compound  symmetry  case  method  remark  result  measured
aqueous ligand substitution [MoOF₃(OH)(H₂O)]⁻ + HF → [MoOF₄(H₂O)]⁻ + H₂O  -  -  ωB97M-V/SMD//B3LYP-D4 with 12 explicit outer waters  not checked against measurements, and ωB97M-V/SMD's mean absolute error on binding constants is 1.8 log units  log Keq at 25 °C 5.2; standard reaction free energy ΔG° at 25 °C -29.6 kJ mol⁻¹  -
polar orthorhombic (Pca21) ZrO2 with N on 3.12% of the anion sites and F on 3.12% of the anion sites  -  stress-free Zr₃₂O₆₀N₂F₂ cell, monodomain, 1 = long axis, 3 = polarization direction with fluorite as the nonpolar reference  DFT (LDA)  not checked against measurements  elastic modulus C11 403 GPa; elastic modulus C22 393 GPa; elastic modulus C33 386 GPa; elastic modulus C23 138 GPa; elastic modulus C13 129 GPa; elastic modulus C12 165 GPa  -
bare Ir(111)  -  C atom (in C10H8Ru; bonded to H, 2 C and Ru; C-C 1.42 to 1.45 Å, C-Ru 2.21 Å; one of 4 alike) of reacted RuCp2 (split into C10H8Ru (on Ir) and 2 × H (on Ir)), coverage 0.98 per nm²  r2SCAN ΔSCF on r2SCAN+rVV10 geometries  not checked against measurements; other products may be lower  C 1s core-electron binding energy shift (ΔCEBE) from C attached to H, 2 C and Ru in an isolated RuCp2 molecule after adding the work function of the surface without adsorbate -0.16 eV; initial-state part of the C 1s shift (relative to C bonded to H, 2 C and Ru in gaseous RuCp2, after adding the adsorbate-free surface's work function) 2.13 eV; final-state (screening) part of the C 1s shift (relative to C bonded to H, 2 C and Ru in gaseous RuCp2, after adding the adsorbate-free surface's work function) -2.29 eV  -
gaseous trimethylindium (InMe3)  -  In atom (bonded to 3 C), molecule in isolation  PBEsol ΔSCF on r2SCAN+rVV10 geometries  its lab check passed, but lacked some of these elements; its calibration, in a metal, may not carry over  In 3d5/2 core-electron binding energy (CEBE) relative to vacuum after calibration to a single measured line 450.50 eV  -
isolated slab with 6 metal-atom layers built from bulk ferroelectric Pca21 HfO₂ in the (011) orientation  -  Ps along c, 1 × (OH⁻ on the + face, H⁺ on the − face) adsorbed per cell of area 37 Å²  r2SCAN+rVV10  not checked against measurements; sensitive to the arrangement of H  difference in vacuum energy level, positively poled face minus negatively poled face 1.18 eV; ionisation energy change ΔIE from the bare film (bulk band-edge reference, two-face average) 0.19 eV  -
BF(OH)⁻ + OH channel of dissociative attachment to BF(OH)₂ in the gas phase  -  -  r2SCAN-D4//ωB97X-D3(BJ)  not checked against measurements  0 K thermochemical limit for the reaction 5.55 eV  -
gas-phase reaction Cu(NEt2) → Cu(NHEt) + C2H4  -  -  CCSD(T)//PBE0-D3(BJ)  not checked against measurements  enthalpy of activation, ΔH‡, at T = 298 K for one step 222.1 kJ mol⁻¹  -
the gas-phase dissociative electron attachment e⁻ + TeOBr2 → TeBr2 + O⁻  -  -  ωB97M-V//ωB97X-D3(BJ)  not checked against measurements  0 K thermochemical limit for the reaction 1.92 eV  -
SiCl₂CH₃* dissociation to SiClCH₃* + Cl* on the NiSi(111) surface exposing both Ni and Si  -  -  harmonic transition-state theory on optB88-vdW//rev-vdW-DF2  the same calculation in rev-vdW-DF2 missed its lab check on barriers  lg(k_fwd/s⁻¹) at 200 °C 9.7; lg(k_fwd/s⁻¹) at 300 °C 10.2; lg(k_fwd/s⁻¹) at 400 °C 10.6; log10 of the backward rate constant in site⁻¹ s⁻¹ at 300 °C and unit coverages 5.9  -
gas-phase dissociation Rh(EtCp)(CO) → Rh(EtCp) + CO  -  -  ωB97M-V//ωB97X-D3(BJ)  not checked against measurements; far from the other functionals; a ground state's spin is unsure  bond cleavage energy at 0 K 1.79 eV  -
O vacancy with added N near the amorphous Al₂O₃/amorphous SiO₂ interface  -  at a depth of 0.6 Å in amorphous Al₂O₃ from interface 1  hybrid DFT (HSE06)  one site in one model; one charge is only metastable; the glass itself may hold the carrier; an unsure charge correction; this method missed its lab check  E(+3/+2) − EV, with EV of amorphous Al₂O₃ -0.66 eV  -
formation of the BH(NCO)⁺/H⁻ ion pair in electron collisions with free BH₂(NCO) molecules  -  -  B2GP-PLYP-D3(BJ)//ωB97X-D3(BJ)  not checked against measurements  0 K thermochemical limit for the reaction 10.71 eV  -
low-density a-InGaZnO₄ (ρ = 5.53 g/cm³)  -  Ga atom (bonded to 4 O; 3.13 Å from the defect) at an O vacancy holding two H (charge 0; as two H on metals; the missing O was bonded to 3 In and 1 Ga; nearest metals Ga at 1.9 Å, In at 2.3 Å, In at 2.4 Å, In at 2.8 Å and In at 3.6 Å)  LAK on r2SCAN geometries  such values missed their lab check; a learned potential made the glass; includes a lasting rearrangement of the glass  ⁷¹Ga quadrupole coupling constant (C_Q) -14.1 MHz  -
dimolybdenum carbide (Mo₂C)  Pbcn  b > c > a  DFT (r2SCAN)  -  a-axis lattice constant 4.725 angstrom; unit cell dimension b 6.052 angstrom; c-axis length 5.209 angstrom  a = 4.731 Å (powder XRD, on the paper's own axes)
missing O atom near the interface of noncrystalline Al₂O₃ with the β-Ga₂O₃(-201) surface  -  3.1 Å into the β-Ga2O3 from interface 2, at a site bonded to 3 Ga  hybrid DFT (HSE06)  one site in one model; this method missed its lab check; includes rebonding  mass-weighted structural difference between the equilibrium geometries in charge states +2 and 0 14.3 amu^½ Å  -
third intermediate in the aqueous cleavage of the Si-O bond of Si(NH2)(OH)2-OSiH3 (a cluster model of silicon oxynitride) by HF  -  3 further explicit waters, etchant at 1 mol/L, associative path; at this point: adduct  B3LYP-D4/C-PCM  -  length of the Si–O bond to the leaving group 1.954 angstrom; new Si–F bond length 1.723 angstrom; angle of the new bond relative to the bond to the leaving group 88 °  -
cubic zinc telluride  -  carbon-on-zinc substitution  DD-RSH-CAM  -  d_min(C–Te), q = +2 2.24 angstrom; magnitude of the C displacement from its lattice site for defect charge +2 0.03 angstrom; d_min(C–Te), q = +1 2.30 angstrom; magnitude of the C displacement from its lattice site for defect charge +1 0.02 angstrom; d_min(C–Te), q = 0 2.36 angstrom; magnitude of the C displacement from its lattice site for defect charge 0 0.08 angstrom  -
polar Pca2₁ HfO₂ with cation-site Sc and anion-site F fractions of 12.5% and 6.25% respectively  -  fully relaxed, one Hf₂₈Sc₄O₆₀F₄ SQS, uniform switching through the tetragonal P4_2/nmc structure  DFT (LDA)  not checked against measurements; the tetragonal structure is distorted  polarization switching barrier 77.5 meV per formula unit; end-point energy difference of the switching path (final minus initial) at fixed dopant arrangement 4.1 meV per formula unit; ½ΔP on switching, c-axis component 51.9 μC cm⁻²  -
SiCl₃F(a) → SiCl₂F(a) + Cl(a) on the Si-terminated (10-12) face of NbSi₂  -  -  rev-vdW-DF2  not checked against measurements  reaction energy at infinite separation of the adsorbed species -1.10 eV  -
lanthanum-doped Al₀.₇₅Sc₀.₂₅N, hexagonal BN-like polymorph with planarity enforced, 8.33% cation-site doping  -  on a wurtzite-phase (0001) template at 0% epitaxial strain, single quasirandom Al₃₂Sc₁₂La₄N₄₈ supercell  DFT (r2SCAN)  not checked against measurements  unit-cell parameter a 3.296 angstrom; unit-cell parameter c 4.733 angstrom  -
the reaction Ti(NH)* → TiN* + H* on N/Ti-terminated TiN(100)  -  -  harmonic transition-state theory on r2SCAN+rVV10//rev-vdW-DF2  the same calculation in rev-vdW-DF2 missed its lab check on barriers; the barrier may be too low, as DFT didn't follow the whole path  lg(k_fwd/s⁻¹) at 200 °C 5.0; lg(k_fwd/s⁻¹) at 300 °C 6.2; lg(k_fwd/s⁻¹) at 400 °C 7.1; log10 of the backward rate constant in site⁻¹ s⁻¹ at 300 °C and unit coverages 10.2  -
amorphous SiO₂ surface with an OH density of 4.1 nm⁻²  -  reaction O-[C4H12NSi]* + HfCp(OMe)3 → O-Hf(C5H5)(OMe)2* + [C4H12NSi]OMe (HfCp(OMe)3 = (cyclopentadienyl)trimethoxohafnium) at a full inhibitor layer of bis(dimethylamino)dimethylsilane (bound by SiMe2(NMe2)2 + H* → SiC4H12N* + C2H7N; 2.1 per nm²), less one molecule per cell,, in-plane cell area 1.45 nm², pressure of the gas 10 Pa  transition-state theory on ωB97M-V//r2SCAN+rVV10  not checked against measurements; from a constrained structure, not a true saddle; one patch of a glass that a learned potential made; the reference layer relaxed to a lower form; the slab has a lower form; with estimated vibrations  base-10 logarithm of the unimolecular rate constant from the adsorbed state in s⁻¹ at 250 °C -3.8  -
amorphous Al2O3 on monolayer WSe2  -  mean line of the regular Se atoms inside the monolayer WSe2 in a stack  PBEsol ΔSCF on HSE06+D3(BJ) geometries  one small model of the interface  difference of the Se 3d binding energy from that of gaseous H2Se (the solid's counted from the valence band maximum of monolayer WSe2, and the gas's from the vacuum level) -8.04 eV  -
polar orthorhombic (space group No. 29) Hf₀.₅Zr₀.₅O₂ co-substituted with Gd (6.25% of cation sites) and Si (3.12% of cation sites) plus compensating O-site vacancies (1.56% of O sites)  -  fully relaxed, single Zr₁₅Hf₁₄Gd₂SiO₆₃ SQS  r2SCAN+rVV10  -  mean Bader net atomic charge on gadolinium 2.21 e; mean Bader net atomic charge on hafnium 2.73 e; mean Bader net atomic charge on zirconium 2.69 e; mean Bader net atomic charge on silicon 3.30 e; mean Bader net atomic charge on oxygen -1.37 e  -